Q: What does MS0 give for orthorhombic cesium yttrium mercury selenide CsYHgSe$_3$(110) (space group Cmcm) (12.2-Å-thick slab) (remark: doubtful: it includes the strain energy of another functional's geometry)?
A: The E$_{surf}$ is 0.30 J m⁻².

Task: estimate the PBEsol result for a (111) slab of cubic Co (cobalt metal) (space group Fm$\bar{3}$m) (18.0-Å-thick slab) (remark: doubtful: the result may have an error that comes from the set-up or the analysis).
Answer: MAE per atom (> 0 for easy axis) -0.044 meV per atom and areal magnetocrystalline anisotropy energy density of the film (easy axis positive) -1.228 mJ/m²

Q: What does PBEsol give for Hf3RhCo2 (space group P4/mmm)?
A: The cell parameter a is 3.136 Å and the lattice constant c is 9.563 Å.

Q: What does r2SCAN give for Mg$_{In}$ in hexagonal titanium indium tin carbide Ti$_4$InSnC$_2$ (space group P$\bar{6}$m2) (1 of 4 replaced)?
A: The DOS within ~0.4 eV of E$_F$ is 0.408 states/eV per atom.

Q: What does PBEsol give for the (110) surface of La4YSe5 (space group I4/mmm) (11.9 Å film)?
A: The DOS within ~0.2 eV of E$_F$ is 0.684 states/eV per atom.

Measurements on undoped LiO (P63/mmc) find an optical gap of 3.0 eV (powder, 295 K, UV/Vis diffuse reflectance).
Task: estimate the PBEsol result for Re$_{Li}$ (site 1 of 2) in hexagonal dilithium peroxide (space group P6$_3$/mmc) (1 of 16 replaced).
Answer: calculated widest band gap in the vicinity of the Fermi level 1.720 eV and calculated energy separation between the highest filled and lowest empty states 0.770 eV

Q: What does r2SCAN give for In$_{Pt}$ in monoclinic strontium copper platinum oxide Sr$_3$CuPtO$_6$ (space group C2/c) (1 of 4 replaced) (remark: not the ground state)?
A: The net spin magnetic moment per cell is 3 μ_B and the largest on-site spin moment is 0.584 μ_B.

Task: estimate the r2SCAN result for Fe3PtNi4 (space group Pmmm).
Answer: DOS within ~0.4 eV of E$_F$ 0.705 states/eV per atom, spin polarisation of the electronic states near the Fermi level -57.69 % and largest on-site spin moment 3.209 μ_B

Task: estimate the PBEsol result for Ti$_{V}$ in tetragonal V-Ir-Co compound VIr$_2$Co (space group P4/mmm) (1 of 8 replaced).
Answer: DOS within ~0.4 eV of E$_F$ 0.695 states/eV per atom

Q: What does vdW-DF-cx give for triclinic zirconium zinc cadmium oxide Zr$_8$Zn$_3$CdO$_2$ (space group P1) (remark: doubtful: it includes the strain energy of another functional's geometry)?
A: The E$_{form}$ is -0.97 eV/atom.

In experiments on SbAsS3 (amorphous), the optical gap is 1.87 eV (film, 298 K, indirect allowed Tauc fit, after 532 nm laser illumination, optical transmission).
Task: estimate the TASK result for Se substituting for S (2-fold site) in SbAsS3 (space group Pnma) (1 in 24).
Answer: calculated widest band gap in the vicinity of the Fermi level 1.991 eV and calculated energy separation between the highest filled and lowest empty states 1.991 eV

Task: estimate the PBEsol result for orthorhombic Nb-Ru-Al compound NbRu$_6$Al$_5$(001) (space group Immm) (12.7-Å-thick slab).
Answer: E$_{surf}$ 2.53 J m⁻²

Q: What does MACE-MPA-0 (machine-learned potential) give for tetragonal Mg-Zr-Sn compound MgZrSn (space group P4/nmm)?
A: The E$_{form}$ is -0.33 eV/atom.

Task: estimate the HLE16 result for monoclinic magnesium cadmium zinc oxide MgCdZn$_4$O$_6$ (space group C2/m).
Answer: reciprocal of the direction-averaged inverse hole effective mass 1.337 m_0

Q: What does OFR2 give for the (100) surface of ZrNbNO3 (space group P21) (5.0 Å film)?
A: The CBM depth below vacuum is 4.29 eV.

Task: estimate the r2SCAN result for hexagonal Ti-Pd-In compound TiPdIn(10$\bar{1}$0) (space group P6$_3$/mmc) (8.0-Å-thick slab).
Answer: E$_{surf}$ 1.72 J m⁻²